Compound	Space group	Case	Method	Result	expt.
CaF2-type cobalt disilicide	-	-	PET-MAD-S 1.6 (machine-learned potential)	lowest q = 0 optical phonon frequency ν_opt (minus sign if imaginary) 301.6 1/cm	-
Zr2RuC	P6_3/mmc, #194	-	LDA	electronic density of states near the Fermi level (within about 0.2 eV) 0.679 states/eV per atom	-
spinel indium zinc sulfide	-	-	PET-MAD-S 1.6 (machine-learned potential)	lattice thermal conductivity at room temperature, averaged over x, y and z 6.323 W/m-K; directionally averaged lattice thermal conductivity at room temperature without isotope scattering 6.348 W/m-K	-
BeZnS2	P3m1	-	SevenNet-0 (machine-learned potential)	lowest q = 0 optical phonon frequency ν_opt (minus sign if imaginary) 113.0 1/cm	-
YAu2	I4/mmm, #139	-	PET-OMAD-S (machine-learned potential)	elastic stiffness c44 43.44 GPa; VRH Poisson's ratio 0.320; longitudinal acoustic velocity (polycrystalline average) 3.535 km s⁻¹; transverse wave speed cT in a polycrystalline solid 1.819 km s⁻¹; Debye characteristic temperature from elastic data 222.9 K	-
YScGaN3	P3m1	-1.5% biaxial strain in the (0001) plane	PBEsol	a-axis length 3.182 Å; length of lattice vector c 7.746 Å; volumetric mass density 6.003 g cm⁻³; mean nearest-neighbor separation 2.219 Å; min. Ga–1NN distance 2.163 Å; first-shell Ga bond distance (max.) 2.193 Å	-
lithium iodide	Fm-3m, #225	under uniaxial strain of -1% in the [001] direction	MACE-MPA-0 (machine-learned potential)	atomic volume 28 Å3/atom	unstrained LiI (Fm-3m): volume 27.00 Å³/atom (diffraction)
ordered In0.5Ga0.5N	R-3m, #166	(0001)-plane biaxial strain: -3%, cell clamped out of plane	PBEsol	mean nearest-neighbor separation 2.143 Å; min. Ga–1NN distance 2.105 Å; first-shell Ga bond distance (max.) 2.105 Å	-
ordered CdS0.5Se0.5	P-4m2, #115	(001) biaxial strain, ε = -2.4%	revTPSS	calculated energy gap 0.9 eV	-
AlB2-type niobium diboride	-	(11-20) biaxial strain, ε = -1%	r2SCAN	lowest q = 0 optical phonon frequency ν_opt (minus sign if imaginary) 426.6 1/cm; EPC constant λ 0.768; electronic mean free path ℓ at room temperature 7.378 nm	unstrained NbB2 (P6/mmm): electron–phonon coupling constant 0.36 (polycrystal, by McMillan's formula, McMillan formula from calorimetric Tc and Debye temperature)
zinc(II) oxide	F-43m, #216	under uniaxial strain of -1.2% in the [110] direction	r2SCAN	calculated minimum direct energy gap 1.118 eV	unstrained ZnO (zinc blende, F-43m): band gap 3.27 eV
ordered Ta0.5Nb0.5C	P4/mmm, #123	-	PBEsol	atomic volume 11 Å3/atom	-